rev-vdW-DF2 gives Sn3CdO4 (C2/m) (+2.4% biaxial strain in the (001) plane) a length of lattice vector a of 5.014 Å, a length of lattice vector b of 4.744 Å, a unit cell dimension c of 22.84 Å, a ρ of 6.523 g cm⁻³, a ⟨dNN⟩ of 2.192 Å and a shortest Sn nearest-neighbour distance of 2.150 Å. GLLB-SC gives rhombohedral NaSbTe2 (R-3m) (+1.2% uniaxial strain along [0001]) an electron effective mass m* of 0.17 m₀. PBE+D3(BJ) gives WMoS2Se2 (P-6m2) (+0.5% biaxial strain in the (0001) plane) an atomic volume of 18.7 Å³ per atom. GGA-PBEsol predicts that monoclinic In5Sn (C2/m) (-0.75% biaxial strain in the (010) plane) has a length of lattice vector a of 16.58 Å, a length of lattice vector b of 3.456 Å, a unit cell dimension c of 5.541 Å, a ρ of 7.483 g cm⁻³, a ⟨dNN⟩ of 3.253 Å and a shortest In nearest-neighbour distance of 3.247 Å. r2SCAN meta-GGA predicts that BaLuMn4O7 (Cc) has a maximum site-projected spin moment of 4.360 Bohr magnetons. SevenNet-l3i5+D3(BJ) (machine-learned potential) gives hexagonal ordered Na0.5Li0.5S (P6_3/mmc) (+0.75% biaxial strain in the (0001) plane) an elastic strain energy of 0.489 meV atom⁻¹ and an average in-plane normal stress (+ tensile, − compressive) of 0.560 GPa. GGA-PBEsol gives trigonal Ti3Ta2Nb3C4 (P3m1) a calculated bandgap energy of 0.00 eV. r2SCAN meta-GGA gives Na2BiNbO6 (R3) an electron effective mass m* of 0.43 m₀. PET-OMat-S (machine-learned potential) gives Ir3NiSi8 (R-3m) an atomic volume of 15.1 Å³ per atom. HSE06@PBE predicts that trigonal ordered AlTe0.25Se0.25S0.5 (P3m1) (on the lattice of Ga4TeSeS2) has a calculated bandgap energy of 1.32 eV. HSE06@PBE gives tetragonal ordered Sn0.125Si0.375Ge0.5 (I-42m) (+3.6% shear strain between [001] and [110]) a calculated direct band gap of 0.911 eV. r2SCAN meta-GGA gives rutile HfO2 a bulk modulus B of 227 GPa. Experiment gives HfO2 (PbCl2 type, Pnma) a bulk modulus of 340 GPa. EAM (force field) gives tetragonal FePtNi6 (P4/mmm) (+1% biaxial strain in the (110) plane) an elastic strain energy of 2.186 meV atom⁻¹ and an average in-plane normal stress (+ tensile, − compressive) of 3.093 GPa. GGA-PBEsol gives WZ GaAs (remark: without LO-TO splitting) a highest-frequency Γ mode without LO–TO splitting of 264 1/cm. Measurements on GaAs (P63mc) find a highest zone-centre phonon of 267 cm⁻¹ (nanostructure, Raman scattering at room temperature). vdW-DF-C09 gives tetragonal Sr2TiSnO6 (P4/mmm) (at 2 GPa) (remark: doubtful) a hole conductivity effective mass (directional harmonic mean) of 1.237 m₀. r2SCAN meta-GGA predicts that orthorhombic BaCaOS (Cmcm) (remark: doubtful) has a hole conductivity effective mass (directional harmonic mean) of 0.926 m₀. GGA-PBE gives rhombohedral LaGaO3 (R-3c) (started as R-3c) a total-energy difference E − E_Pm-3m of -60.05 meV atom⁻¹. PET-OMat-S (machine-learned potential) gives tetragonal Bi2CuO4 (I4/mmm) an atomic volume of 14.0 Å³ per atom. In the lab, Bi2CuO4 (P4/ncc) shows a volume of 14.96 Å³/atom (2 K, diffraction). GGA-PBE predicts that a sheet of ordered PdSe0.5Te0.5 (on the lattice of Ni2SeTe) (remark: doubtful) has a vacuum work function of 4.98 eV. GGA-PBEsol predicts that hexagonal TiSiC2 (P6_3mc) has a calculated bandgap energy of 1.12 eV. PET-OMAD-S (machine-learned potential) predicts that a sheet of Ge2PBr (-2% biaxial strain in its plane) has an elastic strain energy of 4.883 meV atom⁻¹ and a mean in-plane 2D stress (positive = tensile) of -1.963 N/m. GGA-PBEsol predicts that orthorhombic ordered Sc0.5In0.5N (Cmmm) has an electron effective mass m* of 0.19 m₀. r2SCAN meta-GGA gives Nb2Cr2CN (P4mm) (-0.75% biaxial strain in the (001) plane) a perpendicular strain ε⊥ along the (001) normal of 0.471 %. r2SCAN meta-GGA gives cubic TiCo2Bi (Fm-3m) (remark: doubtful: the cell is unstable against strain in DFT) a bulk modulus B of 138 GPa.